According to hybrid DFT (HSE06), α-Ga2O3 has a computed band gap of 4.7 eV. Experiment gives it a band gap of 5.1 eV (α, corundum). According to r2SCAN+rVV10, Heusler SnMnRh2 [No. 225] has a largest atomic moment of 3.99 μB, a magnetisation of 0.97 T, a size of the spin polarisation at Fermi level of 63 % and a lead of parallel spins over the best other order of 20 meV per magnetic atom. When it is measured, the saturation moment per atom is 0.775 μB (Heusler, 5 K). At the DFT-PBE level, BiAsO4 [No. 11] shows a volume of 16 Å³ per atom. When BiAsO4 (P21/c) is measured, the volume is 13.35 Å³/atom (diffraction). At the r2SCAN+rVV10 level, Cu2GeO5 [No. 2] shows a volume of 10 Å³ per atom.